Calculated properties

compound  space group  case  theory  remark  result  measured
CoFeAs  P4/nmm  -  r²SCAN+SOC  -  density of states within about 0.2 eV of the Fermi level 0.740 states/eV per atom; largest spin moment on one atom 2.662 μB; largest orbital moment on one atom, in size 0.055 μB  -
V3Mo3Ge2  Pmm2  -  GGA-PBEsol  -  density of states within about 0.2 eV of the Fermi level 0.413 states/eV per atom  -
MoRu2Al6  Fmmm  -  rVV10  -  density of states within about 0.2 eV of the Fermi level 0.714 states/eV per atom  -
Ni3CuSn3  Cm  -  r²SCAN  -  density of states within about 0.2 eV of the Fermi level 0.507 states/eV per atom  -
Sc$_{4}$RhCu$_{2}$Sn  R-3m  -  GGA-PBEsol  -  density of states within about 0.2 eV of the Fermi level 0.765 states/eV per atom  -
Ba4Pt  Pm-3m  +1.5% biaxial strain in the (001) plane  AM05  -  density of states within about 0.2 eV of the Fermi level 0.794 states/eV per atom  -
W$_{2}$Co$_{2}$Ni$_{3}$  Cmmm  -  GGA-PBEsol  -  density of states within about 0.2 eV of the Fermi level 1.085 states/eV per atom; spin polarisation near the Fermi level -13.67 %; largest spin moment on one atom 1.431 μB  -
gamma''-NbNi3  I4/mmm  +0.75% biaxial strain in the (001) plane  WC  -  density of states within about 0.2 eV of the Fermi level 0.430 states/eV per atom; mean Fermi velocity 3.953 10⁵ m/s  -
Cr$_{2}$TaZrC$_{4}$  P2/m  -  r²SCAN+rVV10  not the ground state  density of states within about 0.2 eV of the Fermi level 0.347 states/eV per atom; spin polarisation near the Fermi level 55.76 %; largest spin moment on one atom 2.291 μB  -
FeAu  R-3m  -  HSE  -  density of states within about 0.2 eV of the Fermi level 0.245 states/eV per atom; spin polarisation near the Fermi level -13.55 %; largest spin moment on one atom 3.324 μB  FeAu (P4/mmm): ordered moment 2.5 μB (film, for Fe)
Hf$_{5}$ZrS$_{3}$  R3  -  GGA-PBEsol  -  density of states within about 0.2 eV of the Fermi level 0.299 states/eV per atom; shear modulus (Hill average) 59.25 GPa; Young's modulus (Hill average) 156.1 GPa; elastic constant C11 211.7 GPa; elastic constant C12 90.24 GPa; elastic constant C13 116.1 GPa  -
ScCo$_{2}$Ga$_{2}$  I4/mmm  -  AM05  -  density of states within about 0.2 eV of the Fermi level 0.655 states/eV per atom  -
Co$_{2}$PtTiSi$_{2}$  P-4m2  -  OFR2  -  density of states within about 0.2 eV of the Fermi level 1.023 states/eV per atom  -
Ba$_{4}$Ga$_{3}$Pb  Pmm2  -  LDA  -  density of states within about 0.2 eV of the Fermi level 1.060 states/eV per atom  -
CaInF$_{6}$  Fm-3m  -  r²SCAN  -  density of states within about 0.2 eV of the Fermi level 1.745 states/eV per atom; shear modulus (Hill average) 13.49 GPa; Young's modulus (Hill average) 37.39 GPa; elastic constant C11 130.5 GPa; elastic constant C12 16.32 GPa; elastic constant C44 1.86 GPa  -
Fe$_{5}$Zn$_{4}$Si  P4/mmm  -  r²SCAN  -  density of states within about 0.2 eV of the Fermi level 0.559 states/eV per atom; spin polarisation near the Fermi level -51.36 %; largest spin moment on one atom 2.672 μB  -
Sc$_{2}$ZnSb$_{4}$  P-4m2  -1.6% biaxial strain parallel to (001)  vdW-DF2  doubtful: the k-mesh, or the interpolation on it, may be too coarse  density of states within about 0.2 eV of the Fermi level 0.364 states/eV per atom  -
V$_{7}$Ag  I4/mmm  -  LDA (VWN)  doubtful: the average over energy may be far from the value at the Fermi level itself, and can even change the other way  density of states within about 0.2 eV of the Fermi level 1.111 states/eV per atom  -
Pt$_{2}$Pd$_{3}$Cu  P4/mmm  +1.6% strain along [100], no Poisson relaxation  GGA-PBEsol  -  density of states within about 0.2 eV of the Fermi level 1.540 states/eV per atom; energy relative to the unstrained cell 3.692 meV/atom; uniaxial stress, positive in tension 4.974 GPa  -
BaLaTi$_{2}$O$_{6}$  P4/mmm  -  rSCAN  -  density of states within about 0.2 eV of the Fermi level 0.275 states/eV per atom  -
CrB$_{2}$  R-3m  -1.2% biaxial strain parallel to (10-10)  HSE  -  density of states within about 0.2 eV of the Fermi level 0.200 states/eV per atom  -
IrTi$_{4}$Al$_{5}$  P4/mmm  -  GGA-PBEsol  -  density of states within about 0.2 eV of the Fermi level 0.814 states/eV per atom; shear modulus (Hill average) 79.71 GPa; Young's modulus (Hill average) 199.4 GPa; elastic constant C11 245.8 GPa; elastic constant C12 66.56 GPa; elastic constant C13 102.0 GPa  -
CuAl$_{2}$O$_{4}$  P-42m  -  MS-PBEl  -  density of states within about 0.2 eV of the Fermi level 0.492 states/eV per atom; spin polarisation near the Fermi level -100 %; largest spin moment on one atom 0.637 μB  -
Sr$_{2}$Pd$_{4}$As$_{3}$Pb  P-4m2  -  SOGGA  -  density of states within about 0.2 eV of the Fermi level 0.557 states/eV per atom  -
W$_{2}$SnS$_{6}$  P3m1  -2% biaxial strain parallel to (0001)  vdW-DF2  -  density of states within about 0.2 eV of the Fermi level 0.094 states/eV per atom  -
Pd2InTe  P-6m2  -  r²SCAN  -  density of states within about 0.2 eV of the Fermi level 0.500 states/eV per atom; mean Fermi velocity 5.288 10⁵ m/s; shear modulus (Hill average) 28.90 GPa; Young's modulus (Hill average) 79.54 GPa; elastic constant C11 130.9 GPa; elastic constant C12 96.83 GPa  -
AgCuS6  C2/m  -  LDA  -  density of states within about 0.2 eV of the Fermi level 0.344 states/eV per atom  -
Fe$_{4}$Al  I4/m  -  r²SCAN  -  density of states within about 0.2 eV of the Fermi level 0.590 states/eV per atom; spin polarisation near the Fermi level -44.89 %; largest spin moment on one atom 2.682 μB  -
IrPt  I41/amd  -  HISS  -  density of states within about 0.2 eV of the Fermi level 0.719 states/eV per atom; mean Fermi velocity 6.218 10⁵ m/s  -
TaPd2  Immm  -  LAK  -  density of states within about 0.2 eV of the Fermi level 0.549 states/eV per atom; mean Fermi velocity 5.440 10⁵ m/s  -
PdNb2S6  C2/m  -  r²SCAN+rVV10  -  density of states within about 0.2 eV of the Fermi level 0.142 states/eV per atom  -
TlCuO$_{2}$  P6$_{3}$/mmc  -  r²SCAN  doubtful: the average over energy may be far from the value at the Fermi level itself, and can even change the other way  density of states within about 0.2 eV of the Fermi level 0.494 states/eV per atom  -